{"formula": "Nb2VCu", "sg": "Ama2", "xc": "SevenNet-0 (machine-learned potential)", "average volume per atom [Å³ per atom]": 15.7}
{"formula": "SrCo2Al9", "sg": "P6/mmm, #191", "xc": "WC", "average volume per atom [Å³ per atom]": 17.3}
{"formula": "Cs4Au2SbAs", "sg": "Amm2, #38", "xc": "r2SCAN+rVV10+SOC", "average volume per atom [Å³ per atom]": 37.9}
{"formula": "Ag2ScBO4", "sg": "I-4, #82", "xc": "PBEsol", "average volume per atom [Å³ per atom]": 11.9}
{"formula": "Pt3Sb", "sg": "P6_3/mmc, #194", "xc": "r²SCAN", "average volume per atom [Å³ per atom]": 16.8}
{"formula": "Ge", "sg": "R-3m", "xc": "vdW-DF", "average volume per atom [Å³ per atom]": 22.4, "observed": "Ge (Fd-3m): volume = 22.64 Å³/atom (298 K, diffraction)"}
{"formula": "Mo2IrNi", "sg": "P4/mmm", "xc": "PBEsol", "average volume per atom [Å³ per atom]": 13.7}
{"formula": "SrCuSF", "sg": "P4/nmm", "xc": "HSE06", "average volume per atom [Å³ per atom]": 17.1, "observed": "volume = 16.94 Å³/atom (diffraction)"}
{"formula": "ZnIn2SnO6", "sg": "R3", "case": "+2.4% uniaxial strain along [0001]", "xc": "PBEsol+D3", "average volume per atom [Å³ per atom]": 12.3}
{"formula": "Zr4PdAu", "sg": "I422, #97", "xc": "LDA", "average volume per atom [Å³ per atom]": 19.6}
{"formula": "ZrV3", "sg": "Fm-3m, #225", "xc": "r²SCAN", "average volume per atom [Å³ per atom]": 15.4}
{"formula": "NaTaN2", "sg": "I-42d", "xc": "PET-MAD-S 1.6+D3(BJ) (machine-learned potential)", "average volume per atom [Å³ per atom]": 15.5}